Formula & Symmetry & System & measured & Functional & Result \\
\hline
tetragonal Hg$_4$MgSe$_4$Te & I$\bar{4}$m2, no. 119 & (001) biaxial strain, ε = +3.6% & - & r²SCAN & lattice constant a 4.582 Å; lattice constant c 28.90 Å; density 6.953 g/cm³; mean distance to the nearest neighbour 2.689 Å; shortest distance from Se to its first shell of neighbours 2.609 Å; longest distance from Se to its first shell of neighbours 2.713 Å \\
Hg2SnSiAs4 & I-4 & -1% biaxial strain in the (001) plane & - & r²SCAN & lattice constant a 5.964 Å; lattice constant c 11.71 Å; density 6.758 g/cm³; mean distance to the nearest neighbour 2.471 Å; shortest distance from Sn to its first shell of neighbours 2.625 Å; longest distance from Sn to its first shell of neighbours 2.625 Å \\
monoclinic BiO$_5$V & C2/c, no. 15 & (001) biaxial strain, ε = +0.75% & - & r²SCAN & lattice constant a 7.302 Å; lattice constant b 8.983 Å; lattice constant c 7.479 Å; density 5.079 g/cm³; mean distance to the nearest neighbour 1.804 Å; shortest distance from Bi to its first shell of neighbours 2.046 Å \\
hexagonal silicon carbide & P$\bar{6}$m2, no. 187 & uniaxially strained by -3% along [0001] & unstrained SiC (hexagonal, P63mc): density = 3.17 g/cm³ (single crystal, specific gravity) & r2SCAN+rVV10 & lattice constant a 3.079 Å; lattice constant c 6.623 Å; density 2.449 g/cm³; mean distance to the nearest neighbour 1.778 Å; shortest distance from Si to its first shell of neighbours 1.778 Å; longest distance from Si to its first shell of neighbours 1.778 Å \\
monoclinic AlGa$_2$InP$_4$ & Pm, no. 6 & - & - & r²SCAN & lattice constant a 6.824 Å; lattice constant b 3.937 Å; lattice constant c 6.837 Å; density 3.884 g/cm³; mean distance to the nearest neighbour 2.385 Å; β of the conventional cell 109.4 ° \\
wurtzite GaP & P63mc & at 1.5 GPa & GaP (P63mc): a = 3.839, c = 6.34 Å (nanostructure, powder X-ray diffraction); GaP (cubic, F-43m) at ambient pressure: density = 4.138 g/cm³ (300 K) & r²SCAN & lattice constant a 3.821 Å; lattice constant c 6.304 Å; density 4.197 g/cm³; mean distance to the nearest neighbour 2.345 Å; shortest distance from Ga to its first shell of neighbours 2.345 Å; longest distance from Ga to its first shell of neighbours 2.355 Å \\
SrTa2S5O & Cm & -1% uniaxial strain along [001] & - & r²SCAN & lattice constant a 6.278 Å; lattice constant b 10.28 Å; lattice constant c 6.223 Å; density 5.189 g/cm³; mean distance to the nearest neighbour 2.284 Å; shortest distance from S to its first shell of neighbours 2.419 Å \\
monoclinic Ag$_2$Au & C2/m, no. 12 & - & - & r²SCAN & lattice constant a 5.068 Å; lattice constant b 8.640 Å; lattice constant c 2.888 Å; density 13.19 g/cm³; mean distance to the nearest neighbour 2.880 Å; mean distance from Au to its 12 nearest neighbours 2.905 Å \\
CsCl-type LiPd & Pm$\bar{3}$m, no. 221 & - & a = 2.977 Å (diffraction) & r²SCAN & lattice constant a 2.960 Å; density 7.259 g/cm³; mean distance to the nearest neighbour 2.563 Å \\
tetragonal CdMgSc$_8$Zr$_2$ & I4/mmm, no. 139 & (110) biaxial strain, ε = -0.8% & - & r²SCAN & lattice constant a 4.573 Å; lattice constant c 26.94 Å; density 4.002 g/cm³; mean distance to the nearest neighbour 3.151 Å; shortest distance from Mg to its first shell of neighbours 3.115 Å; longest distance from Mg to its first shell of neighbours 3.255 Å \\
rhombohedral GeSi$_5$Sn$_2$ & R3m, no. 160 & - & - & r²SCAN & lattice constant a 4.061 Å; lattice constant c 40.05 Å; density 3.923 g/cm³; mean distance to the nearest neighbour 2.433 Å \\
tetragonal LaOSe$_2$Te & P4/nmm, no. 129 & - & - & PBEsol & lattice constant a 4.104 Å; lattice constant c 13.73 Å; density 6.327 g/cm³; mean distance to the nearest neighbour 2.558 Å \\
tetragonal GeSi$_5$ & I$\bar{4}$m2, no. 119 & uniaxially strained by -0.8% along [001] & - & r²SCAN & lattice constant a 3.880 Å; lattice constant c 16.28 Å; density 2.888 g/cm³; mean distance to the nearest neighbour 2.361 Å; shortest distance from Ge to its first shell of neighbours 2.387 Å; longest distance from Ge to its first shell of neighbours 2.387 Å \\
monoclinic S$_2$SeSiY$_4$ & P2/m, no. 10 & - & - & r²SCAN & lattice constant a 6.923 Å; lattice constant b 4.015 Å; lattice constant c 7.003 Å; density 4.765 g/cm³; mean distance to the nearest neighbour 2.813 Å; β of the conventional cell 109.4 ° \\
monoclinic CdH$_2$O$_2$ & - & (001) biaxial strain, ε = +3% & CdH2O2 (Cm): b = 10.223 Å (X-ray diffraction, on the paper's own axes); unstrained CdH2O2 (γ, monoclinic Im, Cm): density = 4.81 g/cm³ (powder, directly measured density, not X-ray) & r²SCAN & lattice constant a 6.773 Å; lattice constant b 10.53 Å; lattice constant c 3.401 Å; density 4.778 g/cm³; mean distance to the nearest neighbour 1.231 Å; shortest distance from Cd to its first shell of neighbours 2.266 Å \\
orthorhombic AlAsGaSb & Pmc2$_1$, no. 26 & - & - & HSE06 & lattice constant a 4.179 Å; lattice constant b 7.223 Å; lattice constant c 6.872 Å; density 4.698 g/cm³; mean distance to the nearest neighbour 2.517 Å; shortest distance from Sb to its first shell of neighbours 2.634 Å \\